* GaNbTiC in #166: DFT-r2SCAN ΔH_f -0.68 eV atom⁻¹
* VCrAs2O6 in #163: r²SCAN+rVV10 ΔH_f -1.96 eV atom⁻¹
* VScO3 in #62: DFT-r2SCAN ΔH_f -3.21 eV atom⁻¹
* LiNiO2 in C2/m: r²SCAN+U ΔH_f -1.49 eV atom⁻¹; vs measured: LiNiO2 (R-3m): formation enthalpy -593.2 kJ/mol, or -1.537 eV/atom (powder, 298 K, high-temperature oxide melt drop solution calorimetry)
* Hg2GeF6 in #12: r²SCAN+rVV10 ΔH_f -2.11 eV atom⁻¹
* Ca7Sb3ON in #63: r²SCAN+rVV10 ΔH_f -1.65 eV atom⁻¹
* TlThF5 in C2/m: DFT-r2SCAN ΔH_f -3.73 eV atom⁻¹
* Mn2Co2TeSe3 in #164: r²SCAN+rVV10 ΔH_f -0.44 eV atom⁻¹
* Ag2BaGeS4 in #121: r²SCAN+rVV10 ΔH_f -0.93 eV atom⁻¹
* Al2CoZr6 in #189: DFT-r2SCAN ΔH_f -0.33 eV atom⁻¹
* Al2MgLa2 in #127: DFT-r2SCAN ΔH_f -0.32 eV atom⁻¹
* Tl2Hf(BO3)2 in R-3m: DFT-HSE06 ΔH_f -2.36 eV atom⁻¹
* SbTe4SI3 in P21/m: r²SCAN+D4 ΔH_f -0.16 eV atom⁻¹
* NbTh2O5 in #87: DFT-r2SCAN ΔH_f -3.56 eV atom⁻¹
* Pt3Mn2TiSb3 in #21: DFT-r2SCAN ΔH_f -0.71 eV atom⁻¹
* Ga2CrAsTe3 in P3m1: r²SCAN+rVV10 ΔH_f -0.42 eV atom⁻¹